Relaxed structures from a DFT study of interstitial Mn in As2Se3 (C2/m)

They can include metastable forms and reference structures, such as a clean host or a free molecule. Learned potentials proposed many of the starting structures, and made any amorphous part.

A periodic cell (20 As and 30 Se atoms), relaxed in HSE06:
50
Lattice="-0.8078 0 9.4708 6.8407 -9.333 0.0162 6.8407 9.333 0.0162" pbc="T T T"
Se 5.188 -1.894 0.074
Se 4.962 -5.556 0.341
Se 5.036 1.802 0.275
Se 11.811 0.093 0.371
Se 4.981 5.573 0.404
As 2.71 1.856 1.123
As 9.501 -0.033 1.336
As 9.46 3.796 1.348
As 9.585 -3.747 1.382
As 2.475 -1.951 1.414
Se 7.009 -3.765 2.701
Se 7.031 -0.093 2.699
Se 7.245 7.626 2.746
Se 7.136 -7.448 2.782
Se 7.153 3.627 2.945
Se 10.218 -1.9 3.115
Se 3.485 -3.766 3.229
Se 10.287 1.732 3.242
Se 3.417 3.829 3.18
Se 3.542 0.087 3.408
As 7.967 -1.934 4.024
As 8.034 -5.573 4.08
As 8.095 1.702 4.137
As 1.236 0.072 4.159
As 8.305 5.255 4.434
As 4.57 -1.522 5.07
As 4.799 -5.672 5.329
As 11.681 -0.026 5.441
As 4.779 2.031 5.367
As 4.907 5.667 5.48
Se 9.333 3.647 6.095
Se 2.549 -1.834 6.259
Se 9.458 -0.096 6.324
Se 2.587 2.002 6.262
Se 9.497 -3.699 6.405
Se 5.722 0.107 6.559
Se 5.739 -7.485 6.722
Se 5.629 -3.893 6.758
Se 5.843 3.826 6.804
Se 5.866 7.498 6.802
As 3.559 -3.65 8.075
As 10.13 -1.853 8.138
As 3.414 -0.063 8.155
As 3.374 3.765 8.168
As 10.164 1.877 8.381
Se 7.904 -5.693 9.149
Se 7.894 -1.84 9.1
Se 1.071 -0.043 9.146
Se 7.838 1.931 9.228
Se 7.686 5.628 9.43

A periodic cell (20 As, 1 Mn and 30 Se atoms, charge +1, atomic moments summing to 3.8 μB), relaxed in r2SCAN+rVV10 with forces of up to 0.11 eV/Å left:
51
Lattice="-0.8078 0 9.4708 6.8407 -9.333 0.0162 6.8407 9.333 0.0162" pbc="T T T"
Se 5.163 -1.79 0.223
Se 5.142 5.602 0.204
Se 4.998 -5.636 0.278
Se 5.099 1.874 0.293
Se 11.823 0.042 0.407
As 9.466 3.877 0.93
As 2.744 1.806 1.186
As 2.889 -1.733 1.277
As 9.601 -3.877 1.414
As 9.507 -0.087 1.361
Se 7.034 7.602 2.526
Se 7.298 -3.871 2.618
Se 7.112 -7.462 2.728
Se 6.819 3.871 2.727
Se 7.083 -0.18 2.944
Se 4.122 -3.624 3.188
Se 10.386 -1.861 3.18
Se 3.466 -0.046 3.177
Se 3.556 3.714 3.22
Se 10.185 1.892 3.346
Mn 9.115 4.198 3.623
As 1.163 -0.023 3.985
As 8.177 -5.719 4.137
As 8.151 -2.063 4.104
As 7.22 5.748 4.099
As 8.153 1.386 4.52
As 4.762 -2.153 5.021
As 4.982 -5.723 5.401
As 11.584 -0.007 5.368
As 4.985 1.881 5.429
As 4.756 5.622 5.362
Se 2.673 -1.897 6.231
Se 9.264 -0.067 6.235
Se 2.694 1.878 6.188
Se 9.512 3.78 6.205
Se 9.326 -3.733 6.453
Se 5.86 -3.792 6.6
Se 5.814 3.85 6.728
Se 5.697 7.536 6.705
Se 5.769 -7.606 6.858
Se 5.882 0.162 6.877
As 3.381 -3.628 7.902
As 3.663 0.026 8.086
As 3.404 3.725 8.099
As 10.14 -2.058 8.244
As 10.269 1.819 8.304
Se 7.917 5.708 8.905
Se 7.908 -5.627 9.199
Se 1.098 -0.028 9.213
Se 7.823 1.94 9.223
Se 7.835 -1.911 9.279

A periodic cell (20 As, 1 Mn and 30 Se atoms, charge -1, atomic moments summing to 3.8 μB), relaxed in r2SCAN+rVV10:
51
Lattice="-0.8078 0 9.4708 6.8407 -9.333 0.0162 6.8407 9.333 0.0162" pbc="T T T"
Se 5.14 -1.916 0.054
Se 4.963 -5.609 0.172
Se 11.886 0.114 0.221
Se 5.038 1.76 0.256
Se 4.971 5.417 0.305
As 2.687 1.834 1.215
As 9.427 3.741 1.314
As 9.593 -3.703 1.37
As 9.617 -0.073 1.372
As 2.669 -1.995 1.481
Se 6.844 -3.792 2.596
Se 10.846 -1.875 2.728
Se 7.186 -0.143 2.729
Se 7.108 -7.556 2.762
Se 7.367 7.502 2.801
Se 7.164 3.603 2.862
Se 3.581 -3.789 3.201
Se 3.653 0.009 3.32
Se 10.392 1.768 3.323
Se 3.275 4.01 3.363
As 7.796 -5.62 4.03
As 7.421 -2.076 4.211
As 8.164 1.753 4.196
As 1.45 0.032 4.281
As 8.156 5.5 4.296
Mn 9.864 -2.833 4.727
As 4.58 -5.677 5.213
As 4.697 -1.795 5.195
As 4.695 1.929 5.278
As 5.465 5.765 5.264
As 11.882 -0.013 5.435
Se 9.57 -0.32 6.1
Se 2.466 1.936 6.148
Se 2.428 -1.848 6.223
Se 9.201 3.697 6.15
Se 5.697 0.083 6.607
Se 5.737 -7.415 6.709
Se 5.487 -3.799 6.692
Se 8.884 -3.758 6.745
Se 5.679 3.834 6.751
Se 6.021 7.506 6.859
As 3.353 -3.67 8.03
As 10.098 -1.945 8.101
As 3.26 3.76 8.107
As 3.383 -0.045 8.175
As 10.126 1.866 8.258
Se 7.892 -1.724 9.162
Se 7.794 1.926 9.219
Se 7.809 -5.723 9.264
Se 1.033 -0.01 9.271
Se 7.706 5.613 9.435

A periodic cell (20 As and 30 Se atoms), relaxed in DD-RSH-CAM:
50
Lattice="-0.8078 0 9.4708 6.8407 -9.333 0.0162 6.8407 9.333 0.0162" pbc="T T T"
Se 5.013 -5.645 0.234
Se 5.062 -1.822 0.211
Se 11.797 -0.039 0.332
Se 4.995 1.902 0.259
Se 4.928 5.6 0.302
As 2.748 -1.774 1.224
As 9.535 3.681 1.225
As 2.651 1.834 1.258
As 9.473 -3.767 1.374
As 9.497 -0.028 1.356
Se 7.107 -7.49 2.748
Se 7.065 -3.732 2.787
Se 7.083 0.015 2.782
Se 7.151 3.813 2.778
Se 7.161 7.417 2.781
Se 10.258 -1.87 3.195
Se 3.474 0.006 3.189
Se 10.284 1.847 3.197
Se 3.426 3.755 3.183
Se 3.565 -3.756 3.401
As 8.065 -5.61 4.115
As 8.063 -1.853 4.144
As 1.254 -0.003 4.082
As 8.072 1.881 4.102
As 8.096 5.617 4.193
As 4.592 -2.122 5.123
As 4.721 -5.7 5.361
As 11.602 -0.046 5.439
As 4.85 1.888 5.446
As 4.758 5.605 5.428
Se 2.595 1.89 6.232
Se 9.353 -3.72 6.287
Se 2.525 -1.892 6.29
Se 9.369 -0.015 6.277
Se 9.361 3.692 6.351
Se 5.723 -3.81 6.576
Se 5.695 -7.538 6.826
Se 5.709 0.067 6.81
Se 5.721 3.795 6.819
Se 5.713 7.449 6.8
As 3.32 -3.758 8.074
As 3.522 0.011 8.083
As 10.089 -1.899 8.218
As 10.201 1.825 8.196
As 3.285 3.725 8.161
Se 7.904 5.606 9.142
Se 7.805 -5.636 9.215
Se 7.793 -1.865 9.219
Se 0.984 -0.038 9.247
Se 7.826 1.912 9.253
